DFT results

Within GGA-PBEsol, PbZn3S4 (R3m) is found to have an effective mass of electrons of 0.63 mₑ. aluminium tantalate (AlTaO<sub>4</sub>) (C2/c, No. 15) (+0.75% biaxial strain in the (001) plane) was studied in SevenNet-0 (machine-learned potential), where its V/N equals 9.7 A^3/atom. Experimentally, unstrained AlTaO4 (C2/m) has a volume of 11.73 Å³/atom (diffraction).